crystal, space group, case, theory, result, experiment
Mg6Sn2Ge, Immm, at 600 K, r²SCAN, phononic part of the thermal conductivity 2.7 W/m·K; lattice thermal conductivity without isotope scattering 2.7 W/m·K; lattice thermal conductivity at a grain size of 100 nm 2.1 W/m·K; phonon thermal diffusivity Dph 1.6 mm²/s; ρc_v 1.68 MJ/(m³ K); anharmonic phonon line width in % of frequency (heat-capacity-weighted average) 3.1, -
Ba3Sc2H2O5, I4/mmm, at 300 K, r²SCAN, a-axis phonon thermal conductivity κph 8.0 W/m·K; lattice thermal conductivity κl in the b direction 8.0 W/m·K; c-axis lattice thermal conductivity 3.0 W/m·K, -
hexagonal quicklime, P63/mmc, T = 300 K, r²SCAN, phononic part of the thermal conductivity 14 W/m·K; lattice thermal conductivity without isotope scattering 14 W/m·K; lattice thermal conductivity at a grain size of 100 nm 10 W/m·K; phonon thermal diffusivity Dph 5.4 mm²/s; ρc_v 2.52 MJ/(m³ K); anharmonic phonon line width in % of frequency (heat-capacity-weighted average) 1.6, CaO (Fm-3m): thermal conductivity 30 W/(m K) (300 K)
MnFeGaO4, Imma, at 300 K, r²SCAN+U, a-axis phonon thermal conductivity κph 15 W/m·K; lattice thermal conductivity κl in the b direction 16 W/m·K; c-axis lattice thermal conductivity 16 W/m·K, -
monoclinic IrSiS, P21/c, T = 300 K, r²SCAN, a-axis phonon thermal conductivity κph 27 W/m·K; lattice thermal conductivity κl in the b direction 34 W/m·K; c-axis lattice thermal conductivity 30 W/m·K, -
orthorhombic niobium(V) oxide, P212121, T = 300 K, r²SCAN, a-axis phonon thermal conductivity κph 3.3 W/m·K; lattice thermal conductivity κl in the b direction 2.1 W/m·K; c-axis lattice thermal conductivity 2.9 W/m·K, "Nb2O5 (amorphous): thermal conductivity 1.1 W/(m K) (film, 298 K, after heating to 500 C, picosecond thermoreflectance), thermal conductivity 1 W/(m K) (film, 298 K, before heating, picosecond thermoreflectance)"
tetragonal arsenic(V) oxide, -, T = 600 K, r²SCAN, a-axis phonon thermal conductivity κph 1.6 W/m·K; lattice thermal conductivity κl in the b direction 1.6 W/m·K; c-axis lattice thermal conductivity 4.3 W/m·K, -
monoclinic gadolinium pyrosilicate, P21/c, T = 600 K, r²SCAN, phononic part of the thermal conductivity 1.8 W/m·K; lattice thermal conductivity without isotope scattering 1.8 W/m·K; lattice thermal conductivity at a grain size of 100 nm 1.6 W/m·K; phonon thermal diffusivity Dph 0.58 mm²/s; ρc_v 3.09 MJ/(m³ K); anharmonic phonon line width in % of frequency (heat-capacity-weighted average) 3.7, -
In2AsP, I-42d, at 300 K, r²SCAN+rVV10, phononic part of the thermal conductivity 35 W/m·K; lattice thermal conductivity without isotope scattering 35 W/m·K; lattice thermal conductivity at a grain size of 100 nm 6.8 W/m·K; phonon thermal diffusivity Dph 24 mm²/s; ρc_v 1.44 MJ/(m³ K); anharmonic phonon line width in % of frequency (heat-capacity-weighted average) 0.79, -
Cr2O3, R-3c, at 300 K, r²SCAN+U, a-axis phonon thermal conductivity κph 52 W/m·K; lattice thermal conductivity κl in the b direction 52 W/m·K; c-axis lattice thermal conductivity 64 W/m·K, "thermal conductivity 13 W/(m K) (300 K), thermal conductivity 16 W/(m K) (300 K)"
tetragonal NaMgSb, P4/nmm, T = 300 K, r²SCAN+rVV10, a-axis phonon thermal conductivity κph 3.2 W/m·K; lattice thermal conductivity κl in the b direction 3.2 W/m·K; c-axis lattice thermal conductivity 1.9 W/m·K, -
rhombohedral FeInF6, R-3, T = 300 K, r²SCAN+U, a-axis phonon thermal conductivity κph 4.5 W/m·K; lattice thermal conductivity κl in the b direction 4.5 W/m·K; c-axis lattice thermal conductivity 6.4 W/m·K, -
trigonal Cr2UO6, P-31m, T = 600 K, r²SCAN+U, phononic part of the thermal conductivity 11 W/m·K; lattice thermal conductivity without isotope scattering 11 W/m·K; lattice thermal conductivity at a grain size of 100 nm 7.5 W/m·K; phonon thermal diffusivity Dph 3.2 mm²/s; ρc_v 3.44 MJ/(m³ K); anharmonic phonon line width in % of frequency (heat-capacity-weighted average) 1.6, -
X2-Y2SiO5, C2/c, at 300 K, r²SCAN, a-axis phonon thermal conductivity κph 3.7 W/m·K; lattice thermal conductivity κl in the b direction 3.9 W/m·K; c-axis lattice thermal conductivity 3.6 W/m·K, "thermal conductivity 1.95 W/(m K) (polycrystal, 295 K, hot disk), thermal conductivity 4.4 W/(m K) (monoclinic C, single crystal)"
orthorhombic BaNiO2, Cmcm, T = 300 K, r²SCAN+U, a-axis phonon thermal conductivity κph 2.6 W/m·K; lattice thermal conductivity κl in the b direction 2.7 W/m·K; c-axis lattice thermal conductivity 12 W/m·K, -
tetragonal MnGaMoO6, P42nm, T = 600 K, r²SCAN+U, phononic part of the thermal conductivity 7.6 W/m·K; lattice thermal conductivity without isotope scattering 7.7 W/m·K; lattice thermal conductivity at a grain size of 100 nm 5.7 W/m·K; phonon thermal diffusivity Dph 2.0 mm²/s; ρc_v 3.73 MJ/(m³ K); anharmonic phonon line width in % of frequency (heat-capacity-weighted average) 3.1, -